Computed values

[PET-OMat-S (machine-learned potential)] LuYO₃ (#156), uniaxially strained by +1% along [11-20]: volume = 13.2 A^3/atom
[DFT (PBEsol)] Sn₃SiGe₄ (#38), uniaxially strained by +1.6% along [001]: DOS within ~0.2 eV of EF = 0.094 states/eV per atom
[DFT (PBEsol)] In₂GaP₃ (#156): computed lowest direct band-gap energy E_dir = 0.534 eV
[HSE06 hybrid DFT] Al₃Ta₃N₈ (#166): computed lowest direct band-gap energy E_dir = 2.698 eV
[r2SCAN meta-GGA] Cd8Se3Te5 (Pm): lattice parameter along the a axis = 7.838 Å, b-axis lattice constant = 4.530 Å, length of lattice vector c = 15.01 Å, density ρ = 5.615 g/cm³, mean nearest-neighbor separation = 2.726 Å, cell angle beta (conventional cell) = 100.1 degrees
[r2SCAN meta-GGA] InAuO (#111) (remark: without LO-TO splitting): highest Γ-point phonon frequency = 559 cm-1
[DFT (PBEsol)] hexagonal Mn5Si3 (P63/mcm): DOS within ~0.4 eV of EF = 0.942 states/eV per atom, spin polarization around the Fermi energy = 0.04 %, maximum local spin moment = 2.656 μ_B; vs lab value: ordered moment 2.3 μB (for Mn, the largest of the sites' moments)
[r²SCAN+rVV10] WMo₂VSe₈ (#6): DOS within ~0.4 eV of EF = 0.350 states/eV per atom